Calculated properties

double perovskite La2MgIrO6 was studied in r2SCAN meta-GGA, where its volume equals 12.4 Å³ per atom.
BaMoO3 (C2/c) was studied in r²SCAN+U, where its volume equals 14.1 Å³ per atom.
K4LiAl5Te10 (I-4) was studied in HSEsol, where its volume equals 34.1 Å³ per atom.
Within r2SCAN meta-GGA, K3Os4O12 (P4/mmm) is found to have a volume of 12.0 Å³ per atom.
NaZnScF6 (R3) was studied in r2SCAN meta-GGA, where its volume equals 13.5 Å³ per atom.
Within r2SCAN meta-GGA, Rh4B3 (Pnma) is found to have a volume of 10.5 Å³ per atom.
Within r²SCAN+rVV10, CsCrBr2Cl (P4/mmm) is found to have a volume of 28.0 Å³ per atom.
Ti3Co5B2 (P4/mbm) was studied in r2SCAN meta-GGA, where its volume equals 10.8 Å³ per atom. Experimentally, Ti3Co5B2 (P4/mbm) has a volume of 10.95 Å³/atom (diffraction).
NaAl(CO3)2 (R3) was studied in r2SCAN meta-GGA, where its volume equals 10.3 Å³ per atom.
Gd2CdS4 (I-42d) was studied in DFT (PBE), where its volume equals 25.5 Å³ per atom.
Within r²SCAN+rVV10, Te2S7 (C2) is found to have a volume of 27.4 Å³ per atom.
MgFeF6 (Cmmm) was studied in r²SCAN+U, where its volume equals 12.3 Å³ per atom.
NaH2BS3O12 (P1) was studied in r²SCAN+rVV10, where its volume equals 11.4 Å³ per atom.
Within r²SCAN+U, YNbO4 (Cmcm) is found to have a volume of 16.2 Å³ per atom. Measurements on YNbO4 (C2/c) find a volume of 12.36 Å³/atom (diffraction).
YbZrF6 (Fm-3m) was studied in PBE0, where its volume equals 20.5 Å³ per atom.
Within DFT (PBE), ErCrO4 (I41/amd) is found to have a volume of 13.2 Å³ per atom. Experimentally, it has a volume of 12.84 Å³/atom (diffraction).
Within r2SCAN meta-GGA, Mg2Ru5Sn3 (R-3m) is found to have a volume of 15.7 Å³ per atom.
Rb3GdV2O8 (P-3m1) was studied in DFT (PBE), where its volume equals 18.5 Å³ per atom.
Within DFT (PBE), UB2C (R-3m) is found to have a volume of 11.0 Å³ per atom.
I2O5 (P2_1/c) was studied in r2SCAN meta-GGA, where its volume equals 15.7 Å³ per atom.
MgTiO2 (Cm) was studied in r²SCANh, where its volume equals 9.5 Å³ per atom.
Within r²SCAN+rVV10, (H3O)2Sr(SO4)2 (P-3) is found to have a volume of 9.9 Å³ per atom.
CaRu2GeAs (I4mm) was studied in r²SCAN+rVV10, where its volume equals 17.8 Å³ per atom.
Within r²SCAN+U, MnV2O5 (C2/c) is found to have a volume of 10.6 Å³ per atom.